Computed values

According to PBEsol, Cd2Be2S3Se [Amm2] (remark: without LO-TO splitting) has a highest optical phonon frequency at Γ of 531 cm^-1. At the PBEsol level, ordered Cd0.5Hg0.5Se [I-42d] (remark: without LO-TO splitting) shows a highest optical phonon frequency at Γ of 188 cm^-1. At the PET-OMat-S (machine-learned potential) level, Sc3Pd2Zn [P4/mmm] (remark: without LO-TO splitting) shows a highest optical phonon frequency at Γ of 243 cm^-1. At the HSE06 level, Ti6Si2C [P-62m] (remark: without LO-TO splitting) shows a highest optical phonon frequency at Γ of 553 cm^-1. At the PBEsol level, ZrPtZn2 [F-43m] (remark: without LO-TO splitting) shows a highest optical phonon frequency at Γ of 210 cm^-1. At the HSE03 level, Fr2AgGaF6 [Fm-3m] (+1.5% (111) biaxial strain) (remark: without LO-TO splitting) shows a highest optical phonon frequency at Γ of 491 cm^-1. According to r2SCAN, Ti4Cr4C3N [I4mm] (remark: without LO-TO splitting) has a highest optical phonon frequency at Γ of 678 cm^-1. At the HISS level, YNiHgGe2 [I-4m2] (+2.25% (001) biaxial strain) (remark: without LO-TO splitting) shows a highest optical phonon frequency at Γ of 288 cm^-1. According to rigid-ion Morse (force field), strontium zinc oxide [P3121] (remark: without LO-TO splitting) has a highest optical phonon frequency at Γ of 718 cm^-1. According to PET-OMat-S (machine-learned potential), K2PdH2 [I4/mmm] (remark: without LO-TO splitting) has a highest optical phonon frequency at Γ of 1637 cm^-1. At the PBEsol level, Pb3Hg2SSe4 [R3m] (remark: without LO-TO splitting) shows a highest optical phonon frequency at Γ of 214 cm^-1. According to HSE06, SrNiAgZn [R3m] (remark: without LO-TO splitting) has a highest optical phonon frequency at Γ of 194 cm^-1. At the PBEsol level, Na2Ga2OSe3 [C2] (remark: without LO-TO splitting) shows a highest optical phonon frequency at Γ of 602 cm^-1. At the B3LYP+SOC level, BePbZn2S4 [I-42m] (remark: without LO-TO splitting) shows a highest optical phonon frequency at Γ of 460 cm^-1. At the PET-OMat-S (machine-learned potential) level, ScPt2Ga [P63/mmc] (remark: without LO-TO splitting) shows a highest optical phonon frequency at Γ of 211 cm^-1. According to LDA, zinc gallium telluride [P-42m] (remark: without LO-TO splitting) has a highest optical phonon frequency at Γ of 230 cm^-1. At the BEEF-vdW level, ordered MoS0.5Te1.5 [P-3m1] (-1% (0001) biaxial strain) (remark: without LO-TO splitting) shows a highest optical phonon frequency at Γ of 391 cm^-1. According to HSE06, w-boron nitride ([1-100], [11-20] shear strain component = +1.12%) (remark: without LO-TO splitting) has a highest optical phonon frequency at Γ of 1156 cm^-1. When unstrained BN (hexagonal, AA' stacking, P63/mmc) is measured, the highest zone-centre phonon is 1367 cm⁻¹ (infrared spectroscopy). At the PBEsol level, MoCoRh5Pb [Pmmm] (keeping the MoCoRh5Ga lattice) (remark: without LO-TO splitting) shows a highest optical phonon frequency at Γ of 285 cm^-1. According to PBEsol, NaLa2InTe4 [P2/m] (remark: without LO-TO splitting) has a highest optical phonon frequency at Γ of 147 cm^-1. At the rVV10 level, CsCl-type calcium telluride (remark: without LO-TO splitting) shows a highest optical phonon frequency at Γ of 78 cm^-1. At the revPBE0 level, Pb3Hf2O7 [I4/mmm] (keeping the Ba3Hf2O7 lattice) (remark: without LO-TO splitting) shows a highest optical phonon frequency at Γ of 619 cm^-1. According to r2SCAN+D3(BJ), HfSn2Se6 [R-3] (under 2 GPa pressure) (remark: without LO-TO splitting) has a highest optical phonon frequency at Γ of 244 cm^-1. At the PBEsol level, zinc silicon arsenide [R3m] ((11-20) in-plane biaxial strain of +2%, no out-of-plane cell relaxation) (remark: without LO-TO splitting) shows a highest optical phonon frequency at Γ of 408 cm^-1.